Computed values

In2Ga2SSe3, sheet, +1.5% biaxial strain in its plane by DFT (PBEsol) → electron band mass 0.19 m_e
In4Ga3AlN8 [Pm] by DFT (PBE) → length of lattice vector a 5.875 angstrom, cell parameter along the b axis 3.376 angstrom, lattice constant c 11.05 angstrom, density 6.117 g/cc, avg. NN distance r_NN 2.012 angstrom, β (conventional cell) 90.03 degrees
SiSn [Pm-3m] by r2SCAN meta-GGA → density 5.835 g/cc, avg. NN distance r_NN 3.005 angstrom, length of lattice vector a 3.470 angstrom, minimum Sn–neighbor distance d_min 3.005 angstrom
w-InN by DFT-LDA → mean atomic volume 15.0 Å3/atom [experiment: volume 15.39 Å³/atom (diffraction)]
NbSiC₂ [P6₃mc] by DFT (PBE) → density 4.850 g/cc, avg. NN distance r_NN 1.968 angstrom, length of lattice vector a 3.208 angstrom, lattice constant c 11.14 angstrom, average of the 4 shortest interatomic distances from the Nb site 2.084 angstrom
InGa₃NAs₃ [Pmm2] by DFT (PBE) → mean atomic volume 21.5 Å3/atom
Ta₂NbN₃ [P3] by LAK (remark: doubtful: the average over energy may be far from the value at the Fermi level itself, and can even change the other way) → density of states N(E) averaged over approximately E_F ± 0.4 eV 0.097 states/eV per atom
InAuSb₂ [P3m1] by PW91 → density of states N(E) averaged over approximately E_F ± 0.2 eV 0.590 states/eV per atom, Fermi velocity averaged over the Fermi surface 5.892 10⁵ m/s
LiMgPtSn [F4̄3m] by MACE-MPA-0 (machine-learned potential) (remark: without LO-TO splitting) → highest-frequency Γ mode without LO–TO splitting 323 cm^-1
ordered W₀.₅Mo₀.₅Te₂ [P6̄m2] by DFT-LDA (remark: without LO-TO splitting) → highest-frequency Γ mode without LO–TO splitting 295 cm^-1
ordered GeSe₀.₅Te₀.₅, freestanding sheet by r2SCAN+rVV10 (remark: doubtful) → electron band mass 0.61 m_e
MnNF [Pmn21], +1% uniaxial strain along [001] by DFT (PBEsol) → length of lattice vector a 2.852 angstrom, cell parameter along the b axis 9.587 angstrom, lattice constant c 4.642 angstrom, density 4.602 g/cc, avg. NN distance r_NN 1.844 angstrom, shortest center-to-vertex distance in the F coordination polyhedron 1.943 angstrom